Simulation summary

When c-ZrO2 is calculated with LDA (VWN), the calculated min. direct gap is 3.654 eV. In experiments on ZrO2 (monoclinic, P21/c), the smallest direct gap is 5.3 eV (electron energy loss spectroscopy).

When Na2Mg2CS (P4mm) (+1.5% biaxial strain in the (001) plane, other dimensions held) is calculated with HSE06@PBE, the calculated min. direct gap is 1.522 eV.

We ran DFT (PBEsol) on Cd1 O6 Zn5 (P3m1) (on the lattice of MgZn5O6) and found that its calculated min. direct gap is 0.173 eV.

When In1 N6 Sc3 Y2 (C2/m) is calculated with DFT (PBE), the calculated min. direct gap is 1.393 eV.

We ran PW91 on Pb2ZrHfO6 (R3m) and found that its calculated min. direct gap is 3.086 eV.

We ran HSEsol on Br4 Ca1 Cd1 (C2/m) (on the lattice of CaCdCl4) and found that its calculated min. direct gap is 4.155 eV.

We ran HSE06@PBE on Mo2 S5 Se3 W2 (Pm) (+2.4% uniaxial strain along [100]) and found that its calculated min. direct gap is 1.769 eV.

We ran DFT (PBEsol) on CsYHf2O6 (P4/mmm) and found that its calculated min. direct gap is 3.143 eV.

We ran PBE+D3(BJ) on CuGaAsCl (I212121) and found that its calculated min. direct gap is 0.451 eV.

When bismuthinite (Bi2S3) (Pnma) (+1.2% biaxial strain in the (001) plane) is calculated with hybrid DFT (HSE06), the calculated min. direct gap is 2.027 eV. When Bi2S3 (Pnma) is measured, the smallest direct gap is 1.7 eV (electrodeposited film).

When Al1 In1 O3 (R32) is calculated with hybrid DFT (HSE06), the calculated min. direct gap is 4.541 eV.

When O5 S1 Ti1 (Pnma) (+4.5% shear strain between [100] and [001]) is calculated with hybrid DFT (HSE06), the calculated min. direct gap is 3.610 eV.

When SnGeO4 (P-421m) is calculated with PBE0@PBE, the calculated min. direct gap is 3.611 eV.

We ran GW (G0W0@PBE) on Ca2 H1 N1 (P-3m1) (-3% uniaxial strain along [0001]) and found that its calculated min. direct gap is 2.470 eV.

We ran DFT (PBE) on beta-Si3N4 (started as P63) and found that its calculated min. direct gap is 4.521 eV. In experiments on Si3N4 (c (cubic), Fd-3m), the band gap is 4.8 eV.

We ran GW (G0W0@LDA) on stishovite (SiO2) and found that its calculated min. direct gap is 8.012 eV. In the lab, it shows an optical gap of 8.75 eV (single crystal, 290 K, optical absorption threshold).